formula; space group; system; theory; remark; cell volume per atom [Å3/atom]; experimental value
CaNb2S6; C2/m; -1% uniaxial strain along [100]; HSE06; -; 24; -
PbCd2SnS4; Pmmm; -; LDA; -; 22; -
MoCo2Ti; I-4m2; at 10 GPa; GGA-PBEsol; -; 12; -
SrTa4O11; P6322; at 4 GPa; GGA-PBEsol; -; 13; SrTa4O11 (P6322) at ambient pressure: volume = 13.05 Å³/atom (295 K, diffraction)
Ta3Pd; Pm-3n; -; GGA-PBEsol; -; 17; -
Pd8Ag; I4/mmm; +2.4% biaxial strain in the (001) plane; GGA-PBEsol; -; 15; -
Cs2PdNiH6; P-3m1; -; HSE06; -; 17; -
CuWO3F2; P21/m; at 4 GPa; r²SCAN; -; 12; -
TiNbN2; R-3m; -; GGA-PBEsol; -; 10; -
Ca2LuCo7P3; I-4m2; -; r²SCAN; doubtful: the cell isn't fully relaxed; 15; -
CO2; Pbcn; at 4 GPa; LDA; -; 11; CO2 (Pa-3) at ambient pressure: volume = 14.82 Å³/atom (150 K, diffraction)
rock-salt InN; Fm-3m; -; SevenNet-0 (machine-learned potential); -; 13; InN (P63mc): volume = 15.39 Å³/atom (diffraction)
Y2AuAg3; P4mm; -; r²SCAN; -; 21; -
MnFe2Sn3; Cmmm; -; r²SCAN; -; 19; -
Cr3Ge; Fm-3m; -1% biaxial strain in the (111) plane; GGA-PBEsol; -; 12; -
NiTi; P31m; at 8 GPa; GGA-PBEsol; -; 12; NiTi (P21/m) at ambient pressure: volume = 13.64 Å³/atom (diffraction)
MnPd8; I4/mmm; -; PET-OMat-S (machine-learned potential); -; 15; -
MoReS3Se; P3m1; -; rev-vdW-DF2; -; 19; -
CsCN; R3m; -; PET-OMat-S (machine-learned potential); -; 27; -
ZrSc5Ru8In2; P2/m; -; N12; -; 16; -
MgZnC2N4; R-3m; -; GGA-PBEsol; -; 11; -
Ti4NbW3Cu4; P-1; -; HSE06; -; 15; -
K4AuI2Cl; Imma; -; PET-OMAD-S (machine-learned potential); -; 38; -
C7H9N; C2/c; at 6 GPa; PET-MAD-S 1.6+D3(BJ) (machine-learned potential); -; 7; C7H9N (C2/c) at ambient pressure: volume = 9.41 Å³/atom (150 K, diffraction)
Ba2SrScO6; Fm-3m; at 4 GPa; SevenNet-l3i5 (machine-learned potential); -; 17; -
In2B3N3P2; R3m; -; r2SCAN+rVV10; -; 12; -
LaYTa2O8; C2; +2% biaxial strain in the (001) plane; r²SCAN; -; 13; -
K2LiRhF6; Fm-3m; -; HSE06; -; 13; -
Pb3Si13; R3m; +1.5% uniaxial strain along [0001]; PET-OMAD-S (machine-learned potential); -; 23; -
Nb8Ni3Ru; C2/m; -; r²SCAN; -; 16; -
SrPb2Te3; P-3m1; -; GGA-PBEsol; -; 34; -
H4FeO2Cl2; C2/m; +3% uniaxial strain along [001]; r²SCAN; doubtful: the cells may be in different spin or electronic states, so their differences needn't come from the stated change; 12; unstrained H4FeO2Cl2 (C2/m): volume = 12.57 Å³/atom (diffraction)